- rhombohedral C5HfMoTi3 in R3m, No. 160: vdW-DF-C09 ΔHf -0.84 eV/atom
- tetragonal Hf8W in I4/mmm, No. 139: rev-vdW-DF2 (remark: doubtful: it includes the strain energy of another functional's geometry) ΔHf 0.13 eV/atom
- orthorhombic CuY in Cmcm, No. 63: RPA@r²SCAN ΔHf -0.24 eV/atom [experimental value: CuY (Pm-3m): formation enthalpy -0.2 eV/atom]
- monoclinic C14H20AuF12N2O2 in P2/c, No. 13: SevenNet-l3i5+D3(BJ) (machine-learned potential) ΔHf -0.69 eV/atom
- orthorhombic AlBiTe in Cmc2_1, No. 36: vdW-DF2 (remark: doubtful: it includes the strain energy of another functional's geometry) ΔHf -0.21 eV/atom
- orthorhombic Hg2MgSeTe2 in Immm, No. 71: r2SCAN meta-GGA ΔHf -0.38 eV/atom
- orthorhombic Al2PdPtSc4 in Pmm2, No. 25: r2SCAN meta-GGA ΔHf -0.78 eV/atom
- CsRb3Cd4O2Te4 in P1: DFT (PBEsol) ΔHf -0.90 eV/atom
- MgScPt4Ge2 in Amm2: optB88-vdW (remark: doubtful: it includes the strain energy of another functional's geometry) ΔHf -0.77 eV/atom
- tetragonal Sb2Sc4SeSn in I-42m, No. 121: HSE06 hybrid DFT ΔHf -0.67 eV/atom
- hexagonal GaInLa in P6_3/mmc, No. 194: DFT-LDA ΔHf -0.59 eV/atom
- orthorhombic Mg2PtSr in Cmcm, No. 63: DFT-LDA (remark: doubtful: it includes the strain energy of another functional's geometry) ΔHf -0.61 eV/atom